formula & space group & system & experiment & functional & result \\
\hline
Cl$_6$RbW & R$\bar{3}$, no. 148 & - & - & HSE06 hybrid DFT & calculated E$_{gap}$ 1.23 eV \\
LaSe$_2$Tl & P6$_3$/mmc, no. 194 & - & - & HSE06 hybrid DFT & calculated minimum direct band gap 2.80 eV; calculated SOC-corrected band gap 2.16 eV \\
Na$_2$O$_2$STi & C2/c, no. 15 & - & - & HSE06 hybrid DFT & atomic volume 17.2 A^3/atom \\
ScAu & Pm-3m & - & - & r2SCAN, from the optical spectrum & intraband plasma frequency 5.91 eV \\
CCl$_2$Nb$_2$Sn & P$\bar{3}$m1, no. 164 & - & - & r2SCAN+rVV10 & atomic volume 19.2 A^3/atom \\
As$_9$Be & P3m1, no. 156 & - & - & r2SCAN meta-GGA & E$_{form}$ 0.03 eV/atom \\
HK$_3$S & R$\bar{3}$c, no. 167 & - & - & r2SCAN meta-GGA & E$_{form}$ -0.82 eV/atom \\
MoNbTe$_4$ & Pm, no. 6 & - & - & rev-vdW-DF2 & net magnetization 0.00 Bohr magnetons per atom \\
NaZnP & Pnma & - & - & HSE06 hybrid DFT & calculated minimum direct band gap 1.99 eV \\
GaAl2 & R-3m & - & - & r2SCAN meta-GGA & ρ$_{el}$-ph (T = 300 K, lowest-resistivity direction) 5.23 uOhm cm; maximum-to-minimum directional resistivity ratio 1.09; ρ$_{ph}$(77 K) from Ziman's formula with r2SCAN 0.82 uOhm cm; phonon-limited temperature coefficient of resistivity α (r2SCAN, 300 K) 0.371 % per K; τ$_{Drude}$ (300 K, r2SCAN) 7.8 fs; r2SCAN plasma frequency 10.65 eV \\
Ga$_4$Na & I4/mmm, no. 139 & - & volume = 19.96 Å³/atom (diffraction) & r2SCAN meta-GGA & atomic volume 19.6 A^3/atom \\
lead carbonate & R3m, no. 160 & - & - & PBEsol, static, by perturbation theory & static Kurtz–Perry coefficient d$_{KP}$ 7.47 pm/V; maximum static SHG coefficient for parallel polarizations 11.13 pm/V \\
IrKTe$_2$ & P$\bar{3}$m1, no. 164 & - & - & GLLB-SC & calculated GLLB-SC direct–fundamental gap difference 0.26 eV \\
SSe$_3$SiSr$_2$ & P2$_1$, no. 4 & - & - & r2SCAN+rVV10 & atomic volume 26.5 A^3/atom \\
Al$_3$Be$_3$C$_3$N & R$\bar{3}$m, no. 166 & - & - & r2SCAN meta-GGA & mass density 2.85 g/cm3; energy above the convex hull of competing phases 79 meV per atom; E$_{coh}$ per atom 5.43 eV/atom; electronic DOS g(E$_F$) 0.06 per eV per atom \\
boron nitride & P6$_3$mc, no. 186 & - & BN (hexagonal (h-BN), P63/mmc): smallest direct gap = 6.45 eV (film, doped, 300 K, photocurrent excitation spectroscopy) & HSE06 hybrid DFT & calculated minimum direct band gap 5.37 eV \\
AlMg$_2$Y$_3$ & P$\bar{3}$m1, no. 164 & - & - & GGA-PBEsol & mass density 3.79 g/cm3; electronic DOS g(E$_F$) 0.99 per eV per atom \\
F$_2$Mn$_2$OSe$_2$Sr$_2$ & I4/mmm, no. 139 & - & - & r2SCAN meta-GGA & electron density-of-states effective mass 2.60 m0; lightest principal electron mass 0.85 m0; energy of the next band above the CBM at the same k-point, relative to the CBM 0.02 eV; hole DOS mass 5.19 m0; smallest principal effective mass of holes 1.27 m0; vertical energy spacing from the valence band edge to the next band below 1.10 eV \\
PtRa & P6$_3$/mmc, no. 194 & - & - & GGA-PBEsol & logarithmic average phonon frequency ω$_{log}$ 6.5 meV; product λ⟨ω²⟩ of EPC constant and mean square phonon frequency 6 meV² \\
lithium metatitanate & C2/m, no. 12 & - & Li2TiO3 (C2/c): static permittivity = 24.01 (ceramic, microwave frequency, sintered with LiF aid) & HSE06 hybrid DFT & static ε$_r$ 29.9 \\
Ge$_2$K$_4$SiTe$_6$ & P2$_1$, no. 4 & - & - & r2SCAN meta-GGA & E$_{form}$ -0.71 eV/atom \\
LiCrS2 & I41/amd & - & LiCrS2 (ordered NiAs type, P-3m1): density = 3.26 g/cm³ (X-ray density, X-ray diffraction) & r2SCAN+rVV10 & mass density 3.32 g/cm3; energy above the convex hull of competing phases 126 meV per atom; E$_{coh}$ per atom 4.06 eV/atom \\
AgCoO2 & P63/mmc & temperature: 300 & - & Boltzmann equation in PET-MAD, on a structure that the potential relaxed and DFT didn't & mean LTC at 300 K (phonon Boltzmann equation, machine-learned force field) 75.17 W/m-K; highest principal lattice thermal conductivity at 300 K from the Peierls–Boltzmann equation with a machine-learned force field 94.18 W/m-K; MLIP-BTE phonon thermal conductivity at 300 K, minimised over all directions 37.14 W/m-K; κ$_{ph}$ anisotropy ratio (max/min, 300 K, MLFF + BTE) 2.54; isotropic average of κ$_l$ at 300 K in the absence of isotopic disorder (MLFF-based Boltzmann transport calculation) 76.53 W/m-K; average fractional linewidth Γ/ω at T = 300 K from the phonon BTE with an ML potential 0.4 % \\
Pb3Sb2Te2S4 & R-3m & - & - & r2SCAN+rVV10 & lowest optical phonon frequency 22 cm^-1; wavenumber of the highest vibrational mode at the Brillouin zone center with TO–LO splitting 241 cm^-1 \\
matlockite-type strontium fluoroiodide & - & - & - & r2SCAN meta-GGA & ε$_∞$ 3.23; lowest optical phonon frequency 56 cm^-1; highest vibrational frequency 355 cm^-1 \\
Cl$_6$Hg$_2$Sn & P$\bar{1}$, no. 2 & - & - & r2SCAN meta-GGA & mass density 5.05 g/cm3; energy above the convex hull of competing phases 18 meV per atom; E$_{coh}$ per atom 2.25 eV/atom \\
Ge$_3$PbS$_4$ & Pm, no. 6 & - & - & vdW-DF-cx & mass density 5.38 g/cm3; energy above the convex hull of competing phases 20 meV per atom \\
NaW2O2Br6 & Immm & - & - & r2SCAN, from the optical spectrum & intraband plasma frequency 1.85 eV \\
CuFHoP & P4/nmm, no. 129 & temperature: 300 & - & scattering in proportion to the density of states in r2SCAN with spin-orbit coupling & thermopower of the undoped material at 300 K with DOS-proportional scattering -76 uV/K \\
Na4Zn3Ni9O16 & P-1 & - & - & r2SCAN meta-GGA & energy above the convex hull of competing phases 34 meV per atom \\
Ag$_2$HgSiTe$_4$ & P$\bar{4}$2m, no. 111 & - & - & r2SCAN+rVV10 & atomic volume 31.1 A^3/atom \\
AlNb$_6$Sn & Pm$\bar{3}$, no. 200 & - & - & r2SCAN meta-GGA & integrated solar absorptance A$_{sol}$ of an optically flat surface 38 %; −Re(ε)/Im(ε) at a wavelength of 800 nm 0.16; reflectance at 800 nm 62 %; visible light transmittance of a film 10 nm thick 18 %; polarization-dependent reflectance difference (800 nm) 0 points; median-to-maximum ratio of the plasma frequencies along the three principal axes 1 \\